First-principles data

[PBEsol] ordered Cu₂ZnSiSe₀.₅S₃.₅ (Pm, no. 6): atomic volume = 17.9 Å^3/atom
[optB88-vdW] ScMoN₃ (Ama2, no. 40), under biaxial strain of +4.5% in the (100) plane: atomic volume = 13.9 Å^3/atom
[r2SCAN] Rb2MoO2S2 (C2/c): atomic volume = 25.8 Å^3/atom
[r2SCAN+D3(BJ)] RbLiTeCl₆ (P312, no. 149): atomic volume = 30.3 Å^3/atom
[LDA] CaFeCoSi₂ (I-4m2, no. 119): atomic volume = 14.3 Å^3/atom
[r2SCAN+SOC] Y₃ZnHgIn (I4/mmm, no. 139): atomic volume = 24.9 Å^3/atom
[LDA] WTi₂Pt (P4/mmm, no. 123): atomic volume = 14.8 Å^3/atom
[LDA] CuC₂N₃ (Cmcm, no. 63), under biaxial strain of +2% in the (010) plane (remark: doubtful: it relaxed to a cell whose proportions differ from the given one's by over 8%): atomic volume = 12.4 Å^3/atom
[PBE0] Cs₂CdCl₂Br₂ (I4/mmm, no. 139): atomic volume = 36.6 Å^3/atom
[LDA] 3R-AgInO₂, under uniaxial strain of -2.4% in the [1-100] direction: atomic volume = 14.2 Å^3/atom; vs experiment: unstrained AgInO2 (R-3m): volume = 14.63 Å³/atom (diffraction)
[revTPSS] ZrSc₂Al₉ (P-3m1, no. 164): atomic volume = 16.9 Å^3/atom
[PET-OMat-S (machine-learned potential)] Ca2Ge (Fm-3m), +1.5% biaxial strain in the (001) plane: atomic volume = 32.0 Å^3/atom; vs experiment: unstrained Ca2Ge (P63mc): volume = 31.39 Å³/atom (diffraction)
[PET-OMat-S (machine-learned potential)] LaRuSi₃ (Fmm2, no. 42): atomic volume = 18.3 Å^3/atom
[GFN1-xTB (tight binding)] Ti₆O (P-31m, no. 162): atomic volume = 15.8 Å^3/atom; vs experiment: volume = 15.43 Å³/atom (diffraction)
[MACE-MPA-0 (machine-learned potential)] BaIrSiO₆ (P312, no. 149): atomic volume = 14.4 Å^3/atom
[MS1] RuSbAs (Pmn2₁, no. 31): atomic volume = 18.8 Å^3/atom
[SCAN] Fe₄HfSi₃ (P4/mmm, no. 123), under biaxial strain of -3% in the (001) plane: atomic volume = 10.8 Å^3/atom
[rVV10] ordered Hf₀.₅Zr₀.₅S₁.₅Se₀.₅ (Pm, no. 6), under uniaxial strain of -1% in the [001] direction: atomic volume = 23.6 Å^3/atom
[r2SCAN+SOC] Rb4ClBr3 (Pm-3m): atomic volume = 40.3 Å^3/atom
[SevenNet-l3i5 (machine-learned potential)] Mg5SSe4 (I4/mmm): atomic volume = 20.3 Å^3/atom
[PET-OMat-S (machine-learned potential)] CoAgGaSe₂S (P1, no. 1) (remark: not the ground state): atomic volume = 23.0 Å^3/atom
[PBEsol] GdIr₂Ga₂ (I4/mmm, no. 139), under uniaxial strain of +2% in the [001] direction: atomic volume = 17.6 Å^3/atom
[HSE06] Ba₂N₂F (C2/c, no. 15), under biaxial strain of -1% in the (001) plane: atomic volume = 19.9 Å^3/atom
[vdW-DF-cx] MgPd₅ (Cmmm, no. 65): atomic volume = 14.9 Å^3/atom